Calculated properties

compound & symmetry & method & remark & result & lab value \\
\hline
Sn2O2F9 & Immm & PBE & - & maximum atomic magnetic moment μ_max 0.29 μB; μ0M 0.06 T; energy gain of the FM state over the most stable alternative spin configuration 0.0 meV per magnetic atom & - \\
CdI2-type TiCl₂ & - & r²SCAN+rVV10 & - & maximum atomic magnetic moment μ_max 1.40 μB; μ0M 0.00 T & - \\
RbMnF4 & P21/c & r2SCAN & the magnetic order is undecided & maximum atomic magnetic moment μ_max 3.24 μB; μ0M 0.51 T; energy gain of the FM state over the most stable alternative spin configuration 0.0 meV per magnetic atom & RbMnF4 (phase not stated): ordered moment = 2.47 μB (for Mn, 1.5 K, neutron powder diffraction) \\
YCoGa2 & Cmcm & r2SCAN & - & maximum atomic magnetic moment μ_max 0.91 μB; μ0M 0.00 T; magnitude of the spin polarisation P at the Fermi energy 0.0 %; energy gain of the FM state over the most stable alternative spin configuration -14 meV per magnetic atom & - \\
orthorhombic EuIrGe₂ & Cmcm & r2SCAN & - & maximum atomic magnetic moment μ_max 6.74 μB; μ0M 0.00 T; magnitude of the spin polarisation P at the Fermi energy 0.0 %; energy gain of the FM state over the most stable alternative spin configuration -10 meV per magnetic atom & - \\
Li13Ni2N5 & P-3m1 & r2SCAN & - & maximum atomic magnetic moment μ_max 0.68 μB; μ0M 0.00 T; energy gain of the FM state over the most stable alternative spin configuration -30 meV per magnetic atom & - \\
orthorhombic CsFeO₂ & Pnma & r²SCAN+U & - & maximum atomic magnetic moment μ_max 3.66 μB; μ0M 0.00 T; energy gain of the FM state over the most stable alternative spin configuration -357.1 meV per magnetic atom & CsFeO2 (Pbca): ordered moment = 3.9 μB (for Fe, neutron powder diffraction) \\
tetragonal LiFeO₂ & I4̄2d & HSE06 & - & maximum atomic magnetic moment μ_max 3.73 μB; μ0M 0.00 T; energy gain of the FM state over the most stable alternative spin configuration -277 meV per magnetic atom & LiFeO2 (tetragonal, I41/amd): ordered moment = 4.5 μB (for Fe, 77 K) \\